PET-MAD-S 1.6 (machine-learned potential) run on BaSr3Co2Pd2N2 (Fmmm) finished: atomic volume = 20.8 Å^3/atom
optB88-vdW run on NbWAl (Cmcm) finished: atomic volume = 16.6 Å^3/atom
HSE12s run on GeSn₆C (P3m1, no. 156) finished: atomic volume = 28.3 Å^3/atom
PBEsol run on NbRh₂Zn intermetallic (Fmmm, no. 69) finished: atomic volume = 14.3 Å^3/atom
r2SCAN-L run on V₂Al intermetallic (Cmcm, no. 63) finished: atomic volume = 13.8 Å^3/atom
PET-MAD-S 1.6 (machine-learned potential) run on ordered GaSb₀.₂₅As₀.₇₅ (P4̄3m, no. 215) finished: atomic volume = 24.3 Å^3/atom
PET-OMat-S (machine-learned potential) run on Lu₂AlSi₂ (lutetium aluminum silicide) (Immm, no. 71) finished: atomic volume = 19.3 Å^3/atom; vs experiment: volume 19.07 Å³/atom (diffraction)
PET-OMat-S (machine-learned potential) run on SrSc₂ZrO₆ (strontium scandium zirconium oxide) (P3̄m1, no. 164) finished: atomic volume = 13.9 Å^3/atom
BEEF-vdW run on double perovskite NbLa₂LiO₆ finished: atomic volume = 13.2 Å^3/atom
EAM (force field) run on Pd5Ag3 (Cmmm) finished: atomic volume = 15.4 Å^3/atom
HSE06 run on FrCsPb₂F₆ (francium cesium lead fluoride) (Fm3̄m, no. 225), biaxial ε_∥ = -2.4%, (111) plane finished: atomic volume = 22.8 Å^3/atom
PBEsol run on ordered Mg₀.₇₅Zn₀.₂₅O (R3̄m, no. 166), uniaxially strained by -1.5% along [0001] finished: atomic volume = 9.4 Å^3/atom
PBEsol+D3(BJ) run on KLiSe (potassium lithium selenide) (P4/nmm, no. 129), under 1.5 GPa finished: atomic volume = 21.3 Å^3/atom; vs experiment: KLiSe (P4/nmm) at ambient pressure: volume 24.62 Å³/atom (diffraction)
revTPSS run on MgSc₃O (magnesium scandium oxide) (Pm3̄m, no. 221) finished: atomic volume = 17.9 Å^3/atom
AM05 run on Mg₂Pb₃ intermetallic (R3̄m, no. 166) finished: atomic volume = 27.3 Å^3/atom
PET-OMat-S (machine-learned potential) run on LaAlSe₂ (lanthanum aluminum selenide) (Pmn2₁, no. 31) finished: atomic volume = 24.6 Å^3/atom
PET-OMAD-S (machine-learned potential) run on BiIn₂SbSe₄ (P2/m, no. 10), biaxial ε_∥ = +1.6%, (001) plane finished: atomic volume = 26.9 Å^3/atom
PBEsol run on BaSrCaFeO5 (Imm2), at 4 GPa finished: atomic volume = 13.1 Å^3/atom
r2SCAN run on ZrHf₂Te₃H₆ (Cm, no. 8) finished: atomic volume = 14.0 Å^3/atom
LDA run on AlB₂As₂Sb (Imm2, no. 44) finished: atomic volume = 17.5 Å^3/atom
SevenNet-0 (machine-learned potential) run on CaGa₃Al intermetallic (I4mm, no. 107), under 4 GPa finished: atomic volume = 19.6 Å^3/atom
r2SCAN run on Ti₃Ta₃Al₂C₄ (titanium tantalum aluminum carbide) (P3̄m1, no. 164) finished: atomic volume = 13.0 Å^3/atom
PBEsol run on mohite (dicopper tin trisulfide), uniaxially strained by -1% along [001] finished: atomic volume = 19.5 Å^3/atom; vs experiment: unstrained Cu2SnS3 (Cc): volume 20.11 Å³/atom (diffraction)
PBEsol run on SnSi₂ (tin silicide) (P3m1, no. 156) finished: atomic volume = 24.5 Å^3/atom
LDA run on ZnScS₂ (zinc scandium sulfide) (R3̄m, no. 166) finished: atomic volume = 16.5 Å^3/atom
PBEsol run on Co2GaAl (P4/mmm) finished: atomic volume = 11.3 Å^3/atom
SG4 run on Sn2Ge3Si3 (Cmm2) finished: atomic volume = 24.1 Å^3/atom
PET-OMat-S (machine-learned potential) run on ordered Ga₀.₇₅Al₀.₂₅N (P4̄3m, no. 215), biaxial ε_∥ = +0.8%, (001) plane finished: atomic volume = 11.6 Å^3/atom
r2SCAN run on GaHg₂CuTe₃S (Cm, no. 8) finished: atomic volume = 28.7 Å^3/atom
PBEsol run on InAl₂Sb₃ (indium aluminum antimonide) (I4̄m2, no. 119) finished: atomic volume = 31.0 Å^3/atom
HSE06 run on Au₂InSnSb₂ (gold indium tin antimonide) (R3m, no. 160) finished: atomic volume = 25.5 Å^3/atom
r2SCAN run on ZrPt2Cu (I4/mmm) finished: atomic volume = 15.7 Å^3/atom